Simulation summary

Q: What does M08-SO give for zinc-blende BeTe (ε_[110] = -1.2%, uniaxial)?
A: The calculated minimum direct energy gap is 6.360 eV.
Experimentally, unstrained BeTe (F-43m) has a smallest direct gap of 4.2 eV.

Task: estimate the HSE03 result for Ca3SiO (Imma).
Answer: calculated minimum direct energy gap 0.478 eV
Measurements on Ca3SiO (Imma) find a band gap of 0.87 eV (powder, diffuse reflectance).

Q: What does DFT-HSE06 give for hexagonal diamond Si (+0.75% [0001]/[1-100] shear strain)?
A: The calculated minimum direct energy gap is 1.680 eV, the directionally averaged hole effective mass (harmonic mean) is 0.260 mₑ, the strain energy is 0.191 meV per atom and the shearing stress is 0.405 GPa.
Experiment gives unstrained Si (Fd-3m) a smallest direct gap of 3.4 eV (298 K, at Γ) and a hole mass of 0.537 m_e.

Task: estimate the HSE06+D3 result for C3Se8 (P-1) (at 1 GPa).
Answer: calculated minimum direct energy gap 2.069 eV

Q: What does non-SCC DFTB+LJ (tight binding) give for C52H46O4 (P-1, No. 2) (at 4 GPa)?
A: The calculated minimum direct energy gap is 2.212 eV.

Task: estimate the DFT-HSE06 result for MgCdZnSe3 (P63mc) (at 3 GPa).
Answer: calculated minimum direct energy gap 2.271 eV and median of the optical transition energies 6.898 eV

Q: What does HSE06+D3 give for SbSeI (P63mc, No. 186)?
A: The calculated minimum direct energy gap is 1.782 eV, the G_VRH is 9.40 GPa, the Young's modulus (Voigt–Reuss–Hill average) is 24.10 GPa, the C11 is 54.46 GPa, the C12 is 21.41 GPa and the C13 is 6.29 GPa.

Q: What does PBE0-1/3 give for orthorhombic Bi2Se3 (Pnma, No. 62) (+1.5% [010]/[001] shear strain)?
A: The calculated minimum direct energy gap is 2.635 eV.
Experimentally, unstrained Bi2Se3 (tetradymite, R-3m) has a band gap of 0.27 eV (298 K).

Q: What does DFT-r2SCAN give for Ag2HgSiSe2Te2 (Pm, No. 6) (under uniaxial strain of -3.6% in the [001] direction, other dimensions fixed)?
A: The calculated minimum direct energy gap is 0.223 eV.

Q: What does HSE06+D3(BJ) give for Cl (P21/c, No. 14)?
A: The calculated minimum direct energy gap is 3.606 eV.

Task: estimate the GW (G₀W₀@r²SCAN) result for MgZn4SSe4 (R3m, No. 160) (+1.5% (10-10) biaxial strain, out-of-plane dimension fixed).
Answer: calculated minimum direct energy gap 2.665 eV

Q: What does HSE06+D3 give for AlSBr (P21/m, No. 11)?
A: The calculated minimum direct energy gap is 4.213 eV.

Q: What does HSE06+D3 give for C7H5P (Pc)?
A: The calculated minimum direct energy gap is 4.147 eV, the G_VRH is 3.00 GPa, the Young's modulus (Voigt–Reuss–Hill average) is 7.89 GPa and the Hill-averaged Poisson ratio is 0.314.

Q: What does vdW-DF-cx give for CaSnSb2O8 (C2/m, No. 12) (at the lattice parameters of CaSnAs2O8)?
A: The calculated minimum direct energy gap is 1.213 eV.

Task: estimate the LAK result for Ga2B2P3Sb (R3m, No. 160).
Answer: calculated minimum direct energy gap 1.052 eV

Task: estimate the DFT-HSE06 result for CaMgGe (P-62m, No. 189) (ε_[0001] = +0.8%, uniaxial).
Answer: calculated minimum direct energy gap 0.296 eV and median of the optical transition energies 2.600 eV

Q: What does DD-r²SCANH give for C10H8N2S2 (P21/c, No. 14)?
A: The calculated minimum direct energy gap is 4.947 eV.

Q: What does DFT-HSE06 give for SrTi3O7 (P21/m, No. 11)?
A: The calculated minimum direct energy gap is 4.361 eV.

Task: estimate the sX-LDA result for AlPO4 (Cmcm, No. 63).
Answer: calculated minimum direct energy gap 7.174 eV

Task: estimate the DFT-r2SCAN result for NaLiRaSnSe4 (I-4, No. 82) (biaxially strained by -0.8% in the (001) plane).
Answer: calculated minimum direct energy gap 2.407 eV

Task: estimate the HSE06@PBE result for SrBaHf2O6 (P4/mmm, No. 123).
Answer: calculated minimum direct energy gap 5.716 eV

Task: estimate the vdW-DF-C09 result for AlB6N7 (R3, No. 146).
Answer: calculated minimum direct energy gap 3.959 eV

Q: What does DFT-HSE06 give for AgScF4 (P4/mmm, No. 123)?
A: The calculated minimum direct energy gap is 4.793 eV and the median of the optical transition energies is 12.15 eV.

Q: What does r²SCAN+D3(BJ) give for AsNS2F6 (C2/m, No. 12)?
A: The calculated minimum direct energy gap is 2.694 eV.

Q: What does DFT-HSE06 give for NaTaF6 (Fm-3m, No. 225)?
A: The calculated minimum direct energy gap is 8.598 eV.

Q: What does mBEEF give for RbBeAs (P63/mmc, No. 194)?
A: The calculated minimum direct energy gap is 1.458 eV.

Task: estimate the SOGGA result for Ga7AlSe5S3 (P3m1, No. 156) (+2.25% (0001) biaxial strain, out-of-plane dimension fixed).
Answer: calculated minimum direct energy gap 0.844 eV

Q: What does r²SCAN+D3(BJ) give for C4H3F2N (Pbca) (at 2 GPa)?
A: The calculated minimum direct energy gap is 3.646 eV.

Task: estimate the r²SCAN+D3(BJ) result for SiO2 (I41/amd, No. 141).
Answer: calculated minimum direct energy gap 8.161 eV
As measured, SiO2 (P42/mnm) has an optical gap of 8.75 eV (single crystal, 290 K, optical absorption threshold).

Task: estimate the DFT-HSE06 result for Li2RaSiSe4 (I-42m, No. 121).
Answer: calculated minimum direct energy gap 2.998 eV and directionally averaged hole effective mass (harmonic mean) 0.782 mₑ

Task: estimate the rVV10 result for C28H18N2O2 (P21/c, No. 14) (at 3 GPa) (remark: doubtful: the gap is so narrow that the bands may be crossed or inverted).
Answer: calculated minimum direct energy gap 0.130 eV
When C28H18N2O2 (P21/c) is measured, the optical gap is 1.7 eV (film, UV-vis absorption edge).

Task: estimate the SOGGA11-X result for SrPb2Hf3O9 (Cmmm, No. 65).
Answer: calculated minimum direct energy gap 6.316 eV